As measured, NiGe (Pnma) has a volume of 13.40 Å³/atom (diffraction). Within PET-OMat-S (machine-learned potential), orthorhombic NiGe (space group Pnma) is found to have an average volume per atom of 13.6 Å3/atom.
LaY3Sc4O12 (space group Pm, no. 6) was studied in SevenNet-0 (machine-learned potential), where its average volume per atom equals 12.8 Å3/atom.
Measurements on AgReO4 (I41/a) find a volume of 14.18 Å³/atom (297 K, diffraction). Within GGA-PBEsol, AgReO4 (space group I41/a) is found to have an average volume per atom of 13.4 Å3/atom.
ordered Mg0.5Hg1.5SO (space group P3m1, no. 156) was studied in r2SCAN+D4, where its average volume per atom equals 19.9 Å3/atom.
chalcopyrite CdGeAs2 (space group I-42d, no. 122) was studied in DFT-LDA, where its average volume per atom equals 24.8 Å3/atom.
Within DFT-LDA, Tl2Ti2AsPSe10 (space group Cm, no. 8) is found to have an average volume per atom of 26.2 Å3/atom.
Within PET-OMat-S (machine-learned potential), TaVTe5Se3 (space group P1) is found to have an average volume per atom of 26.5 Å3/atom.
Experiment gives FeTe (P63/mmc) a volume of 17.67 Å³/atom (diffraction). Within GGA-PBE, hexagonal FeTe is found to have an average volume per atom of 18.6 Å3/atom.
YInB2N4 (space group Cm, no. 8) was studied in GGA-PBE, where its average volume per atom equals 12.8 Å3/atom.
In experiments on SiC (F-43m), the volume is 10.35 Å³/atom (diffraction). Within PBE+D3(BJ), zincblende SiC is found to have an average volume per atom of 10.3 Å3/atom.
β-InSe (space group P6_3/mmc, no. 194) was studied in DFT-LDA, where its average volume per atom equals 28.1 Å3/atom.
Within r2SCAN meta-GGA, Sc3Ga5BAl3N12 (space group P31m, no. 157) is found to have an average volume per atom of 11.3 Å3/atom.